HSE06@PBE run on sodium telluride [#225] finished: calculated band-gap energy = 2.79 eV
PBE run on face-centered cubic gold, at 4 gigapascals finished: electronic DOS in a window of about ±0.2 eV centered on the Fermi energy = 0.285 states/eV per atom, average band velocity magnitude at E_F = 13.42 10⁵ m/s, polarization-averaged intraband plasma energy = 8.876 eV, directionally averaged resistivity–mean free path product = 8.491 10⁻¹⁶ Ω m²; vs experiment: Au (Fm-3m) at ambient pressure: plasma energy = 8.83 eV (optical constants)
PBEsol run on SnGeSiN4 [#8], biaxially strained by -1% in the (001) plane finished: electron effective mass = 0.30 m_0
PBE0 run on In2AlAs2Sb [P3m1] finished: calculated band-gap energy = 0.52 eV
PET-OMat-S+D3(BJ) (machine-learned potential) run on Al8Se5S3 [#8] (remark: without LO-TO splitting) finished: highest optical phonon frequency at Γ = 471 cm^-1
PBEsol run on BeZn3S4 [#156] finished: B_0 = 82 GPa
PBEsol run on PtCoNi2Si4 [Pm], +0.8% uniaxial strain along [010] finished: electronic DOS in a window of about ±0.2 eV centered on the Fermi energy = 0.280 states/eV per atom, strain-induced change in total energy = 0.196 meV atom⁻¹, tension-positive uniaxial stress = 0.854 GPa
PBEsol run on PtCu3 [#12], biaxially strained by -1.5% in the (100) plane finished: V/N = 12.2 Å³/atom
PBE run on Ba2TiVO6 [P4/mmm] finished: V/N = 12.7 Å³/atom
PBE+U run on brownmillerite Sr2ScFeO5 finished: a = 15.40 Å, lattice parameter b = 5.966 Å, cell parameter along the c axis = 5.776 Å; vs experiment: a = 15.277, b = 5.896, c = 5.721 Å (295 K, powder XRD, on the paper's own axes)
PBEsol run on ZrSnGe4Si2O16 [#8], under uniaxial strain of -2.4% in the [001] direction finished: calculated minimum direct band gap = 2.189 eV
PBE run on InAlP2 [#115], biaxially strained by +1% in the (001) plane finished: low-frequency dielectric constant = 12.3
PET-MAD-S 1.6 (machine-learned potential) run on Ag2CuAl2 [#71], biaxially strained by -1% in the (001) plane finished: V/N = 15.3 Å³/atom
r2SCAN run on SnAl3 [Cmmm] finished: calculated band-gap energy = 0.00 eV
r2SCAN run on SrAl2SnO6 [I-42m] finished: heat of formation = -2.73 eV per atom
PBE run on Bi3SbS3Te3, free-standing 2D crystal (remark: doubtful) finished: orientationally averaged effective hole mass (harmonic average) = 0.351 m_0